First-principles data

Compound	Space group	Case	Method	Result	measured
HCl	Cmc21	at 1 GPa	HSE06+D3	V/N 17.9 Å3/atom	HCl (Cmc21) at ambient pressure: volume = 19.77 Å³/atom (diffraction)
RuPt5	C2/m	-	PBEsol	lowest zone-centre optic mode frequency (negative when imaginary) 87.32 cm⁻¹	-
MgV2S4	C2/m	on the lattice of MgV2Se4	HSE06	maximum atom-resolved spin moment 1.855 μ_B	-
Na2LaBiSe3S	Pm	-	optB88-vdW	ΔE_mix vs. P2/m Na2LaBiS4 and P2/m Na2LaBiSe4 8.514 meV atom⁻¹	-